Computed values

rigid-ion Morse (force field) gives Al4BaCaO8 [Pm] ((100) plane strained biaxially by -0.75%) a volume of 11.0 Å³/atom.

rev-vdW-DF2 gives TaNb2S3Se3 [P3m1] a volume of 20.4 Å³/atom.

DFT-PBEsol predicts that CuMg3O4 [R-3m] has a volume of 9.3 Å³/atom.

r²SCAN+SOC gives A15 Nb3Pt [Pm-3n] (-2% biaxial strain in the (110) plane) a volume of 16.9 Å³/atom. In experiments on unstrained Nb3Pt (Pm-3n), the volume is 17.13 Å³/atom (diffraction).

DFT (LDA) gives Cu2HgSiTe4 [Pmn21] a volume of 27.0 Å³/atom.

SevenNet-l3i5 (machine-learned potential) gives AgCo7 [P-6m2] a volume of 12.0 Å³/atom.

MACE-MPA-0 (machine-learned potential) predicts that Ir3LaNi2 [P6/mmm] has a volume of 16.7 Å³/atom.

r²SCAN-L gives Co6PdRu [Pmm2] a volume of 11.9 Å³/atom.

DFT-PBEsol gives NbO8Ti3 [Cmmm] a volume of 9.4 Å³/atom.

DFT (r2SCAN) predicts that chalcopyrite-type zinc tin antimonide (uniaxial [110] strain of +2.4%) has a volume of 31.9 Å³/atom.

r²SCAN+D3(BJ) gives Nb2PtS6 [C2/m] a volume of 19.2 Å³/atom.

TPSS predicts that FeNiSb [P-62m] (remark: not the ground state) has a volume of 14.8 Å³/atom.

EAM (force field) gives Co3Ta [R-3m] a volume of 12.3 Å³/atom. When it is measured, the volume is 12.21 Å³/atom (diffraction).

DFT (r2SCAN) predicts that InAl3N2As2 [Cm] (at 6 GPa) has a volume of 16.1 Å³/atom.

PET-OMat-S (machine-learned potential) gives Ag3BiInSn [R3] a volume of 23.6 Å³/atom.

rev-vdW-DF2 predicts that HgPbS2 [Amm2] (at a pressure of 4 GPa) has a volume of 22.0 Å³/atom.

DFT-PBEsol gives Co4Ir3Rh [P4mm] a volume of 12.2 Å³/atom.

DFT (r2SCAN) predicts that Cr2Ta3 [I4/mmm] ((001) plane strained biaxially by +3.6%) has a volume of 16.0 Å³/atom.

SevenNet-0 (machine-learned potential) predicts that Ag2CaS4Si [Pmn21] ((001) plane strained biaxially by +1.5%) has a volume of 24.1 Å³/atom.

DFT (LDA) gives KVN2 [Fd-3m] a volume of 16.6 Å³/atom.

DFT-PBEsol predicts that AgMnNaTe2 [Cm] (at a pressure of 0.5 GPa) has a volume of 25.7 Å³/atom.

DFT (r2SCAN) predicts that AlSc2 [P63/mmc] ((10-10) plane strained biaxially by -0.5%) has a volume of 21.2 Å³/atom.

DFT (r2SCAN) predicts that C4Ge2Si3Sn3 [Cm] ((001) plane strained biaxially by +0.8%) has a volume of 16.7 Å³/atom.

r²SCAN+D3(BJ) gives Se (selenium) [R-3m] (at a pressure of 1.5 GPa) a volume of 24.6 Å³/atom. In the lab, Se (P21/c) at ambient pressure shows a volume of 30.28 Å³/atom (diffraction).

MACE-MPA-0 (machine-learned potential) predicts that O3SrV [P21/m] (remark: doubtful: it relaxed to a cell whose proportions differ from the given one's by over 8%) has a volume of 16.6 Å³/atom. Measurements on O3SrV (Pm-3m) find a volume of 11.33 Å³/atom (diffraction).

MACE-MPA-0 (machine-learned potential) gives LiIr2AgO6 [R3] (-1% uniaxial strain along [11-20]) a volume of 11.0 Å³/atom.

vdW-DF-cx predicts that MgZn5Se6 [P-62m] has a volume of 23.1 Å³/atom.

DFT-PBEsol gives C8Si5Zr3 [P3m1] a volume of 12.4 Å³/atom.

SevenNet-l3i5 (machine-learned potential) gives Al6AsN3P2 [Pmm2] (at a pressure of 16 GPa) a volume of 11.4 Å³/atom.

DFT-PBEsol predicts that CrF6Ge [R-3] has a volume of 13.5 Å³/atom.

DFT (r2SCAN) gives BiMg2O6P [Cmcm] a volume of 12.2 Å³/atom. Measurements on BiMg2O6P (Pnma) find a volume of 12.25 Å³/atom (diffraction).

r²SCAN+rVV10 predicts that MAX-phase CGaV2 (uniaxial [1-100] strain of -0.5%) has a volume of 11.7 Å³/atom.